orthorhombic SnMg2O4 (Pbam), (0 1 0) slab, 14.7 Å slab | PBE0@PBE | IP 8.40 eV
rhombohedral ordered Zn0.5Cd0.5CO3 (R-3) | PBE+D3(BJ) | E_mix (ref. CdCO3 and ZnCO3, both R-3c) -0.378 meV/atom
trigonal Ga3PAsSb (P3m1) | PBEsol | formation energy per atom -0.22 eV/atom
monoclinic CdMg2C3N6 (C2/m) | PET-MAD-S 1.6 (machine-learned potential) | compression modulus 96 GPa
rhombohedral NbBiNa2O6 (R3) | LAK | calculated maximum gap around the Fermi energy 1.511 eV | calculated occupied-unoccupied gap 1.511 eV
monoclinic AlSc3YN5 (Cm), neutral missing scandium atom (VSc) (site 1 of 3), 50-site supercell | HSEsol (remark: doubtful: the moment doesn't fit the electron count, so bands are partly filled on this k-mesh) | calculated maximum gap around the Fermi energy 0.626 eV | calculated occupied-unoccupied gap 0.000 eV | net spin magnetisation per cell 2.25 μ_B | maximum local spin moment 0.629 μ_B
orthorhombic Si3Ge2Sn (Imm2), (0 1 0) slab, 8.1-Å-thick slab passivated with hydrogen | PBEsol | surface energy referenced to the bulk and molecular H2 0.246 J/m²
ferroelectric NaNO2 | PBEsol | a 3.548 angstrom | lattice parameter b 5.417 angstrom | c-axis lattice parameter 5.520 angstrom [lab value: a = 3.642, b = 5.375, c = 5.653 Å (diffraction, on the paper's own axes)]
B19 WIr (Pmma), (100) surface, 4.4 Å film | PBEsol | DOS within ~0.2 eV of EF 0.862 states/eV per atom
beta-Si3N4, neutral missing silicon atom (VSi), 42-site supercell | HSE06 | calculated maximum gap around the Fermi energy 3.803 eV | calculated occupied-unoccupied gap 0.457 eV | net spin magnetisation per cell 4 μ_B | maximum local spin moment 0.842 μ_B [lab value: undoped Si3N4 (amorphous): band gap = 5.0 eV (stoichiometric)]
tetragonal ordered W0.5Mo0.5O3 (P4/nmm), substitutional niobium on the molybdenum site (NbMo), substituted fraction x = 1/4 | r2SCAN | substitution energy -0.91 eV
rocksalt RbCl (Fm-3m), (0 0 1) slab, 13.1 Å slab | HSE06@PBE | CBM depth below vacuum 0.98 eV [lab value: RbCl (Fm-3m): electron affinity = 0.5 eV (film, photoelectric yield with synchrotron radiation)]
TiSi2-type TiGe2, (0 0 1) slab, 10.9 Å slab | PBEsol | DOS within ~0.2 eV of EF 0.717 states/eV per atom
akimotoite (MgSiO3) | r2SCAN | formation energy per atom -3.01 eV/atom [lab value: formation enthalpy = -1490 kJ/mol (ilmenite, 298 K)]
monoclinic Zn2CdMg3O6 (Cm) | PBEsol | calculated band-gap energy 1.26 eV
rhombohedral BiAlO3 (R3c) | HSE06@PBE | calculated maximum gap around the Fermi energy 3.914 eV | calculated occupied-unoccupied gap 3.914 eV